DFT results

| Compound | Space group | Case | Functional | Remark | Result | lab value |
|---|---|---|---|---|---|---|
| InLiI4O12 | - | iodine-site titanium (site 2 of 2) in a sheet, 1 in 8 | PBEsol+U | - | theoretical widest gap near the Fermi level 1.974 eV; theoretical gap between filled and empty levels 0.912 eV | - |
| Ti5In2Sb | I4/mmm | neutral Sb-on-Ti antisite (next to 4 Sb and 8 Ti), 32-atom cell | DFT (r2SCAN) | - | mean outward shift of the defect site's first shell of neighbours 0.036 Å; largest shift of a host atom 0.161 Å | - |
| tetradymite-type Bi2Te2Se | #166 | bismuth-site iridium, 1 in 14 | DD-RSH-CAM | - | theoretical widest gap near the Fermi level 0.579 eV; theoretical gap between filled and empty levels 0.579 eV | undoped Bi2Te2Se (kawazulite, rhombohedral tetradymite-type, R-3m): band gap 0.28 eV (295 K, infrared transmission) |
| Cu2ZnSnS4 | I-4 | Si substituting for Zn, 1 in 4 | DFT (r2SCAN) | doubtful | substitution energy 2.63 eV | - |
| layered antiperovskite Li7O2Br3 | #139 | neutral bromine monovacancy (12-fold site), 24-atom cell | BEEF-vdW | - | net spin moment of the cell 1 μB; largest spin moment on one atom 0.025 μB | - |
| In4ZnPd | #123 | indium-site aluminum, 1 in 16 | r2SCAN+SOC | - | density of states within about 0.4 eV of the Fermi level 0.308 states/eV per atom | - |
| PbSbO2I | - | (110) film, about 11 Å thick (on the ordered crystal's own axes) | rMS-RPBEl | - | ionization energy 5.77 eV | - |
| Ag2NaAsO4(100) | #121 | 7.4 Å film | hybrid DFT (HSE06) | - | electron affinity 4.79 eV | - |
| Hf3ZrS6Se2 | P3m1 | neutral S vacancy (site 5 of 6), 36-atom cell | rVV10 | doubtful | net spin moment of the cell 0.128 μB; largest spin moment on one atom 0.020 μB | - |
| V3SrO8 | #12 | - | hybrid DFT (HSE06) | doubtful: it includes the strain energy of another functional's geometry | energy of formation -2.67 eV/atom | - |
| rock-salt NbC | Fm-3m | - | PET-OMAD-S (machine-learned potential) | - | volume 11.0 Å³/atom | volume 11.16 Å³/atom (diffraction) |
| Cu2La2O5 | #55 | lanthanum-site yttrium, 1 in 8 | hybrid DFT (HSE06) | doubtful: it includes the strain energy of another functional's geometry | substitution energy 0.01 eV | - |
| In5P2As2Sb | #8 | - | hybrid DFT (HSE06) | - | theoretical band gap 0.43 eV | - |
| Au2Ag3 | C2/m | (001) surface, 4.5 Å film | vdW-DF-cx | - | work function 4.48 eV | - |
| CuAuBa2 | - | (11-20) film, about 9 Å thick | SCAN+rVV10 | - | work function 2.64 eV | - |
| SbSe | #12 | sheet, 1 layer | rev-vdW-DF2 | - | work function 4.97 eV | - |
| InGaZnO4 (indium gallium zinc oxide) | #160 | zinc-site zirconium, 1 in 7 | hybrid DFT (HSE06) | doubtful: it includes the strain energy of another functional's geometry | substitution energy -2.06 eV | - |
| Al2Mg2S2Se3 | #164 | sheet, 1 layer | rVV10 | - | electron affinity 3.56 eV | - |
| SnAu2U | #166 | tin-site gallium, 1 in 8 | DFT (r2SCAN) | - | net spin moment of the cell 0.000 μB | - |
| V3Ti | #129 | - | SevenNet-l3i5 (machine-learned potential) | - | bulk modulus 152 GPa | - |
| MnSrGe(100) | #129 | 7.9 Å film | hybrid DFT (HSE06) | - | net moment 1.00 μB/atom | - |
| Al2Ga4P5As | #156 | - | DFT (r2SCAN) | - | lattice constant a 3.871 Å; lattice constant c 19.15 Å | - |
| In3Ni2(11-20) | #164 | 6.5 Å film | hybrid DFT (HSE06) | - | work function 4.35 eV | - |
| Ga6FeY2(111) | #225 | 19.8 Å film | PBEsol+DMFT | - | largest lasting moment of a d shell in the paramagnet 1.375 μB; largest instantaneous moment of a d shell 2.081 μB; mass enhancement of the quasiparticles 2.052 | - |